Computed values

* tetragonal CsPb2Cl5: PBE atomic volume 32.8 Å^3/atom [measured: volume = 30.19 Å³/atom (223 K, diffraction)]
* RbFeTe2 in F222, no. 22: r2SCAN+rVV10 E_f -0.60 eV per atom